compound  symmetry  case  functional  remark  volume per atom [Å^3/atom]  measured
monoclinic CoPtIr2Ge2Si6  No. 6  -  r²SCAN  -  15  -
PtTaF6  Fm-3m  -  PBEsol  -  20  -
Cd4STe3  R3m  -  Stillinger-Weber (force field)  -  32  -
Mn2FePtPd2  P4mm  -1.5% uniaxial strain along [110]  r²SCAN  not the ground state  15  -
monoclinic Pb2MnWO6  No. 12  magnetic configuration: parallel  PBEsol  -  13  -
cubic CdO  No. 225  uniaxial [001] strain of -1.5%  MACE-MPA-0 (machine-learned potential)  -  14  unstrained CdO (Fm-3m): volume 12.95 Å³/atom (diffraction)
tetragonal Sc4ZrCd5  No. 123  -  MACE-MPA-0 (machine-learned potential)  -  22  -
tetragonal Cu2CrGeSe4  No. 121  -  PBEsol  -  22  -